{"compound": "tantalum arsenide(110) slab", "space_group": "I41md, #109", "system": "4.9 Å film", "method": "HSE06", "computed VBM–CBM gap [eV]": 0.0}
{"compound": "FeB-type hafnium monosilicide(100) slab", "system": "3.4 Å film", "method": "LDA", "computed VBM–CBM gap [eV]": 0.0}
{"compound": "GaAlO3", "space_group": "Cc", "system": "(010) surface, 11.2 Å film", "method": "PBEsol", "computed VBM–CBM gap [eV]": 3.0, "measured": "GaAlO3 (alloy, R-3c): band gap = 6.45 eV (film, XPS energy-loss onset)"}
{"compound": "PbCdI4", "space_group": "P2/m, #10", "method": "PBE+D3(BJ)", "computed VBM–CBM gap [eV]": 2.0}
{"compound": "LAO", "space_group": "I4/mcm, #140", "method": "PBE+D3(BJ)", "computed VBM–CBM gap [eV]": 3.6, "measured": "LaAlO3 (perovskite): band gap = 5.6 eV (d-state bandgap)"}
{"compound": "BaSrTi2O6", "space_group": "Fm-3m", "method": "SCAN", "computed VBM–CBM gap [eV]": 2.1, "measured": "Ba0.5Sr0.5TiO3 (alloy, Pm-3m): optical gap = 3.96 eV (film)"}
{"compound": "cesium triiodide", "space_group": "Pnma, #62", "method": "PBE", "computed VBM–CBM gap [eV]": 1.9, "measured": "band gap = 1.79 eV (single crystal)"}
{"compound": "manganese antimonide", "system": "(10-10) slab, about 10 Å thick, with As for the outermost Sb", "method": "PBEsol", "computed VBM–CBM gap [eV]": 0.0}
{"compound": "Ba2S3", "space_group": "I41md", "system": "(110) surface, 8.6 Å film", "method": "HSE06", "computed VBM–CBM gap [eV]": 3.1}
{"compound": "PbSbAsO6(11-20) slab", "space_group": "P312, #149", "system": "7.7 Å film", "method": "PBEsol", "computed VBM–CBM gap [eV]": 2.5}
{"compound": "ZrGeO4", "space_group": "I-4m2", "method": "PBEsol", "computed VBM–CBM gap [eV]": 2.8}
{"compound": "Sr2CaMgC4O12", "space_group": "Pm, #6", "method": "r2SCAN", "computed VBM–CBM gap [eV]": 5.2}